compound  symmetry  case  method  remark  result  expt.
Ti2CrMoAl12  P4/mmm  ε = +2.25% along [100], all other strain components zero  r²SCAN  -  electronic DOS in a window of about ±0.4 eV centered on the Fermi energy 0.330 states/eV per atom; degree of spin polarisation around EF -14.03 %; maximum spin magnetic moment on a single atom 2.777 Bohr magnetons  -
Au3CuSn4  Pmma  +3% uniaxial strain parallel to [001]  GGA-PBE  -  electronic DOS in a window of about ±0.4 eV centered on the Fermi energy 0.367 states/eV per atom  -
Nb3VO8  Cmmm  +2.4% uniaxial strain along [001]  r²SCAN  -  electronic DOS in a window of about ±0.4 eV centered on the Fermi energy 0.300 states/eV per atom; degree of spin polarisation around EF 74.35 %; maximum spin magnetic moment on a single atom 2.238 Bohr magnetons; elastic strain energy 5.202 meV/atom; uniaxial stress (tension positive) 6.182 GPa  -
Mn3SnN  P-4m2  -  LAK  -  electronic DOS in a window of about ±0.4 eV centered on the Fermi energy 0.640 states/eV per atom; maximum spin magnetic moment on a single atom 3.402 Bohr magnetons  Mn3SnN (Pm-3m): ordered moment 2.5 μB (powder, for Mn, 250 K, neutron diffraction)
W2Mo5N7  P-6m2  under biaxial strain of +2% in the (0001) plane  r²SCAN  -  electronic DOS in a window of about ±0.4 eV centered on the Fermi energy 0.577 states/eV per atom; mean biaxial stress (tension positive) 13.22 GPa  -
CoNi3Si8  Pmmm  +1.12% shear strain between [001] and [100]  RPBE  doubtful  electronic DOS in a window of about ±0.4 eV centered on the Fermi energy 0.227 states/eV per atom  -
Ta5TiC6  C2/m  under biaxial strain of +3% in the (001) plane  r²SCAN  -  electronic DOS in a window of about ±0.4 eV centered on the Fermi energy 0.318 states/eV per atom; elastic strain energy 37.98 meV/atom; mean biaxial stress (tension positive) 17.89 GPa  -
Fe2PBr  P4mm  ISPIN = 1  DFT-LDA  -  electronic DOS in a window of about ±0.4 eV centered on the Fermi energy 0.891 states/eV per atom  -